First-principles data

| compound | space group | case | theory | remark | result | experimental value |
|---|---|---|---|---|---|---|
| LiNbFe2P2 | P4/nmm | - | r2SCAN | - | formation energy from the elements -0.66 eV per atom | - |
| Al2SnAs2 | P3 | - | r2SCAN+rVV10 | - | formation energy from the elements -0.42 eV per atom | - |
| CaY$_3$H$_8$ (calcium yttrium hydride) | Pm$\bar{3}$m, No. 221 | - | r2SCAN | - | formation energy from the elements -0.75 eV per atom | - |
| ordered Mg$_{0.2}$Zn$_{0.8}$Te | R3m, No. 160 | - | HSE06+D3 | - | calculated lowest direct bandgap 2.44 eV; density 5.40 g/cm³; energy above the convex hull of competing phases 24 meV atom⁻¹ | - |
| Sn6Ge | P21 | - | r2SCAN | - | calculated E$_{gap}$ 0.00 eV | - |
| triclinic KCr3MnH12 | #1 | - | r2SCAN | - | bulk elastic modulus 33 GPa | - |
| FrMoO$_3$F | Cmm2, No. 35 | - | r2SCAN+rVV10 | - | net magnetization 0.00 μB per atom | - |
| GeRu$_2$O$_6$ | P2/c, No. 13 | - | r2SCAN | - | cell volume per atom 10.2 Å^3/atom | - |
| MgHgSeS | R3m | - | HSE06 | - | calculated E$_{gap}$ 1.24 eV | - |
| SrZn$_3$O$_4$ (strontium zinc oxide) | P2$_1$, No. 4 | - | r2SCAN | - | formation energy from the elements -1.95 eV per atom | - |
| NdCrS3 | Pnma | - | HSE06 | 4f levels left out | calculated lowest direct bandgap 1.01 eV | - |
| MgGa$_2$S$_4$ (magnesium gallium sulfide) | I$\bar{4}$, No. 82 | - | r2SCANh | - | formation energy from the elements -1.11 eV per atom | - |
| Ti$_3$SiN$_2$ | P6$_3$/mmc, No. 194 | - | r2SCAN | - | density 4.89 g/cm³; energy above the convex hull of competing phases 42 meV atom⁻¹; cohesive energy (E$_{coh}$) 6.23 eV per atom; electronic density of states at the Fermi level N(E$_F$) 0.39 per eV per atom | - |
| Cu$_2$Ga$_5$O$_2$N | Cmm2, No. 35 | - | r2SCAN | - | net magnetization 0.00 μB per atom | - |
| Ag$_3$Sn$_2$Ge$_3$P$_6$ | I$\bar{4}$3m, No. 217 | - | r2SCAN | - | density 5.47 g/cm³; energy above the convex hull of competing phases -12 meV atom⁻¹; cohesive energy (E$_{coh}$) 3.43 eV per atom | - |
| NaHgAs (sodium mercury arsenide) | F$\bar{4}$3m, No. 216 | - | G₀W₀@HSE06 with spin-orbit coupling | - | E$_{inv}$ (G0W0, negative for inverted bands) -1.32 eV; G0W0 class margin 0.29 eV; lasting inversion energy E$_{inv}$ at the G_0W_0 level 0.00 eV | - |
| CuCoIn2Se5 | Pc | - | r2SCAN+rVV10 | - | highest magnetic moment on any atom 2.25 Bohr magnetons; μ$_{0M}$ 0.00 T; magnitude of the spin polarisation P at the Fermi energy 0.00 %; energy of the lowest non-ferromagnetic order relative to the ferromagnetic state -49 meV per magnetic atom | - |
| BaCuO$_2$ (barium copper oxide) | C2, No. 5 | - | r2SCAN+U | - | calculated E$_{gap}$ 1.23 eV | - |
| Ga$_5$C$_4$ (gallium carbide) | P$\bar{1}$, No. 2 | - | r2SCAN | - | cell volume per atom 16.0 Å^3/atom | - |
| Cs3Au3Bi2 | P21/m | - | r2SCAN | - | cell volume per atom 41.7 Å^3/atom | - |
| NiTe$_2$ (nickel telluride) | Pa$\bar{3}$, No. 205 | - | r2SCAN+rVV10 | - | cell volume per atom 21.4 Å^3/atom | NiTe2 (P-3m1): volume 22.94 Å³/atom (diffraction) |
| Ni$_2$Pd$_6$B (nickel palladium boride) | Pmmm, No. 47 | - | PBEsol | - | formation energy from the elements -0.10 eV per atom | - |
| AgHg$_6$InSi$_4$O$_4$F$_{24}$ | C2, No. 5 | (001) facet | r2SCAN | - | E$_{surf}$ 0.29 J/m^2 | - |
| AuV$_3$O$_6$ (gold vanadium oxide) | P2/m, No. 10 | - | r2SCAN+U | the magnetic order is undecided | highest magnetic moment on any atom 1.45 Bohr magnetons; μ$_{0M}$ 0.00 T; energy of the lowest non-ferromagnetic order relative to the ferromagnetic state -1 meV per magnetic atom | - |
| Y$_2$Ge (yttrium germanide) | P$\bar{6}$2m, No. 189 | - | r2SCAN | - | density 5.36 g/cm³; energy above the convex hull of competing phases 38 meV atom⁻¹; cohesive energy (E$_{coh}$) 4.83 eV per atom; electronic density of states at the Fermi level N(E$_F$) 0.32 per eV per atom | - |
| W$_{26}$S$_{53}$ (tungsten sulfide) | P1, No. 1 | - | r2SCAN+D4 | - | cell volume per atom 18.9 Å^3/atom | - |
| Mg2Hf3Ta2N8H2 | P-3m1 | - | r2SCAN | - | net magnetization 0.00 μB per atom | - |
| ordered Sc$_{0.5}$In$_{0.5}$N | P$\bar{3}$m1, No. 164 | - | r2SCAN | - | net magnetization 0.00 μB per atom | - |
| Ti$_3$N$_2$ (titanium nitride) | R$\bar{3}$c, No. 167 | (10$\bar{1}$4) facet | r2SCAN | - | E$_{surf}$ 2.49 J/m^2 | - |
| Ti$_4$GaB$_6$ (titanium gallium boride) | P$\bar{6}$m2, No. 187 | - | the RPA on formation and cohesion (on r2SCAN's orbitals) | from hcp Ti | formation energy from exact exchange plus RPA correlation (EXX+RPA) -0.94 eV per atom | - |
| Sr2Y2O5 | P21/m | - | r2SCAN | - | calculated E$_{gap}$ 3.37 eV | - |
| tetragonal BiCoO$_3$ | - | - | r2SCAN+U | - | cell volume per atom 13.2 Å^3/atom | - |